Simulation summary

[revM11] K3TaSeTe3 (R3m): calculated direct band gap = 6.282 eV
[DFT-HSE06] PbCdSSe (P2/m): DOS within ~0.2 eV of EF = 0.078 states/eV per atom
[LDA (VWN)] Pd6NiBi (P4/mmm): calculated VBM–CBM gap = 0.0 eV
[DFT-PBEsol] Cs2GeCl5Br (I4mm), -1.5% [001] uniaxial strain (remark: doubtful): harmonic mean of the directional hole effective masses = 1.310 m_0
[r²SCAN+D3(BJ)] α-BeCl2 (remark: doubtful): lattice parameter a = 5.144 Å [observed: a = 5.285, b = 9.807, c = 5.227 Å (diffraction, on the paper's own axes)]
[DFT-HSE06] Rb2NbO3F (I4mm): volume = 17 A^3/atom
[DFT-r2SCAN] MnNi3 (P63/mmc) (remark: doubtful): Hill-averaged shear modulus GH = 77.93 GPa, modulus of elasticity (Hill average) = 204.1 GPa, C11 = 280.1 GPa, C12 = 141.2 GPa, C13 = 100.8 GPa, C33 = 361.1 GPa
[DFT-PBEsol] La2Fe17 (R-3m), (0001) plane strained biaxially by +2%: lattice strain Δd/d0 of the (0001) planes = -1.988 %
[r²SCAN+SOC] MnNi6Al (P4/mmm): DOS within ~0.2 eV of EF = 0.568 states/eV per atom, highest spin magnetic moment among all atomic sites = 3.622 Bohr magnetons, largest magnitude of the atomic orbital moment μL = 0.030 Bohr magnetons
[DFT-r2SCAN] Na2ThF6 (Immm): calculated VBM–CBM gap = 7.2 eV
[PET-OMat-S (machine-learned potential)] Co (P4132), -4.5% biaxial strain in the (110) plane: E(ε) − E(0) = 46.72 meV/atom, ⟨σ∥⟩ (tension positive) = -16.13 GPa
[PET-OMat-S (machine-learned potential)] PbZrO3 (R-3): Hill-averaged shear modulus GH = 19.75 GPa, modulus of elasticity (Hill average) = 50.14 GPa, C11 = 145.3 GPa, C12 = 57.34 GPa, C13 = 17.81 GPa, C33 = 17.58 GPa
[PET-OMat-S (machine-learned potential)] SrEu3Mg4 (P4/mmm) (remark: without LO-TO splitting): highest-frequency Γ mode without LO–TO splitting = 176 cm^-1
[DFT-PBEsol] Ba5ZnCd5 (Amm2), (001) plane strained biaxially by +1%: DOS within ~0.4 eV of EF = 0.875 states/eV per atom, E(ε) − E(0) = 0.771 meV/atom, ⟨σ∥⟩ (tension positive) = 0.409 GPa
[DFT (LDA)] C7H5Br2NO2 (P-1), +1% [010] uniaxial strain: calculated direct band gap = 2.751 eV
[SevenNet-l3i5 (machine-learned potential)] V2O (P-3m1) (remark: doubtful: it relaxed to a cell whose proportions differ from the given one's by over 8%): volume = 13 A^3/atom
[DFT-HSE06] CrF6 (R-3), at 6 GPa: calculated direct band gap = 3.020 eV
[r²SCAN-L] Y2Sc2O (P4/mmm), pressurized to 8 GPa: DOS within ~0.2 eV of EF = 1.020 states/eV per atom
[DFT-r2SCAN] CuIn2Bi (R3m), ε_biax = +2.4% in the (0001) plane, all other strains zero (remark: doubtful): E(ε) − E(0) = 9.739 meV/atom
[SCAN] Nb2PtAl3 (P63/mmc): DOS within ~0.4 eV of EF = 0.392 states/eV per atom
[LAK] Co2ZnSn4 (R-3m): calculated VBM–CBM gap = 0.0 eV
[DFT-r2SCAN] HgCoS2 (P63/mmc): volume = 18 A^3/atom
[PET-OMat-S (machine-learned potential)] Al5Ga2P6As (R3m), pressurized to 4 GPa: volume = 20 A^3/atom
[r²SCAN0] Rb2HgSe2 (C2/m): calculated VBM–CBM gap = 3.2 eV